crystal & symmetry & system & method & remark & maximum zone-center phonon frequency (no LO-TO splitting) [cm-1] & experiment \\
\hline
B1 burnt lime & - & at 8 GPa & PET-OMAD-S (machine-learned potential) & without LO-TO splitting & 312 & CaO (Fm-3m) at ambient pressure: highest zone-centre phonon 295 cm⁻¹ (infrared dielectric response) \\
CaF2-type cobalt disilicide & - & +2% uniaxial strain along [110], other dimensions held & DFT (r2SCAN) & without LO-TO splitting & 340 & - \\
ZrNbCN & I41md & - & DFT (PBEsol) & without LO-TO splitting & 634 & - \\
InAl2As3 & I-4m2, tetragonal & - & DFT (PBEsol) & without LO-TO splitting & 366 & - \\
rock-salt caesium fluoride & Fm-3m, cubic & - & DFT (PBEsol) & without LO-TO splitting & 115 & CsF (Fm-3m): highest zone-centre phonon 127 cm⁻¹ (film, far-infrared transmission) \\
CsCl-type LaIn & Pm-3m, cubic & - & DFT (PBEsol) & without LO-TO splitting & 104 & - \\
zirconium(III) nitride & Fm-3m, cubic & on the lattice of TiN & DFT (r2SCAN) & without LO-TO splitting & 727 & - \\
cubic zirconium(IV) carbide & - & +3% biaxial strain in the (001) plane & DFT (r2SCAN) & without LO-TO splitting & 446 & unstrained ZrC (Fm-3m): zone-centre TO phonon 13 THz (zone-centre optical mode, TO and LO not distinguished) \\